First-principles data

1. tetragonal Mg2Ga5 (I4/mmm): isotropic Eliashberg theory in r2SCAN superconducting critical temperature T_c (isotropic Migdal–Eliashberg, r2SCAN) 0.0 K
2. monoclinic NaLi2ErI6 (C2): r2SCAN, of the electrons alone, at long wavelengths birefringence Δn 0.089, index of refraction 1.933
3. monoclinic CuTi2O2(PO4)2 (P2_1/c): r2SCAN+U (remark: with a line 94% as strong at 670 cm⁻¹) position of the strongest IR band 1047 1/cm
4. monoclinic Sr2AgTaO6 (P2_1/m): G0W0 with the Wannier-Mott model (from r2SCAN) (remark: with the binding by the Wannier-Mott model) energy of the lowest-lying direct excitonic state at the G₀W₀+BSE level 1.31 eV
5. (111)-oriented tetragonal Y4Pd3Ga16 surface (P4/mmm): PBEsol E_surf 1.1 J/m²
6. tetragonal CdZnGe2P4 (I-4), temperature: 600, bands: hse06, doping: 20: Boltzmann transport at a constant relaxation time (r2SCAN's bands fitted to HSE06's, with spin-orbit coupling) S (p-type, 10²⁰ cm⁻³, 600 K, constant τ) 235 μV K⁻¹, transport effective mass of holes for p = 10²⁰ cm⁻³ at 600 K 0.52 m₀, Fermi surface complexity factor at 600 K for a hole concentration of 10²⁰ cm⁻³ 4.4, p-type PF_max (600 K, τ = 10 fs) 41.9 μW/(cm K²), maximum p-type power factor along the best axis at 600 K (τ = 10 fs) 44.2 μW/(cm K²), p-type power factor anisotropy at 600 K (best-axis peak over worst-axis value at the same doping) 1.1
7. monoclinic TiGe2O6 (C2/c): Boltzmann equation in r2SCAN coherence fraction κ_C/(κ_P + κ_C) at room temperature from r2SCAN BTE calculations 13.75 %, ratio of κ_L in the most conductive direction to that in the least conductive at room temperature (Boltzmann transport, r²SCAN) 1.96, minimum over directions of the r2SCAN lattice thermal conductivity (LTC) at room temperature 2.48 W/(m K), r2SCAN BTE mode-averaged phonon linewidth normalized by frequency at room temperature 2.74 %, average κ_L at room temperature (BTE, r2SCAN) 3.36 W/(m K)
8. cubic BaMoO3, wavelength: 633, thickness: 10: PBEsol, for the best-conducting or the mean polarisation energy of the lowest-lying plasmon mode for the most conducting or the mean polarization 2.28 eV
9. Th5CSb3 (P63/mcm): r2SCAN, from the optical spectrum Drude plasma energy ħω_p 3.02 eV
10. (210)-oriented orthorhombic ScAsS surface (Pnma): r²SCAN ionisation energy 5.3 eV
11. (010)-oriented orthorhombic CrUO4 surface (Pbcn): r²SCAN E_surf 1.7 J/m²
12. BaCeO3 (Pnma): HSE06 mean atomic volume 17 A^3/atom [lab value: volume 16.92 Å³/atom (diffraction)]
13. orthorhombic BaCuSn2 (Cmcm): LDA bulk modulus 59 GPa
14. orthorhombic YAs5O14 (Pnma): r²SCAN bulk modulus 46 GPa
15. hexagonal Zr2Fe3Si (P6_3/mmc): r²SCAN calculated band-gap energy 0.0 eV
16. monoclinic Ni3Sb2Te2 (Cm): r2SCAN+rVV10 E_f -0.2 eV per atom
17. orthorhombic Sc5Sb4Se (Immm): r²SCAN median-to-maximum ratio of the plasma frequencies along the three principal axes 1, α_sol (flat surface) 58 %, visible light transmittance of a film 10 nm thick 31 %, quasi-static Q_LSPR (−ε_1/ε_2) at 633 nm 0.00, reflectance R at λ = 633 nm 41 %, reflectivity difference ΔR between polarisations at λ = 633 nm 0 points
18. AgGaTe2 (I-42d): HSE06 mean atomic volume 31 A^3/atom [lab value: volume 29.51 Å³/atom (diffraction)]
19. orthorhombic MgNb3N4 (Cmmm): r2SCAN, from the Fermi surface average plasma frequency ω_p 5.48 eV
20. hexagonal Hf4SnC3 (P6_3/mmc): r²SCAN mean atomic volume 15 A^3/atom
21. triclinic TeSe3O (P1): r2SCAN+rVV10 net spin moment 0.0 μB/atom
22. (001)-oriented tetragonal Co2B surface (I4/mcm): r²SCAN work function Φ 5.2 eV
23. hexagonal TlSc4N3 (P6_3/mmc): r²SCAN mean atomic volume 14 A^3/atom
24. (11-24)-oriented hexagonal In2TeSe surface (P-6m2): r²SCAN E_surf 0.5 J/m²